DFT results

Compound, Symmetry, Functional, Mean atomic volume [Å3/atom], experiment
rutile VO2, P42/mnm, GGA-PBEsol, 9.6, volume = 9.77 Å³/atom (diffraction)
LiSbTe₂, "P3̄m1, no. 164", PET-MAD-S 1.6 (machine-learned potential), 28.4, -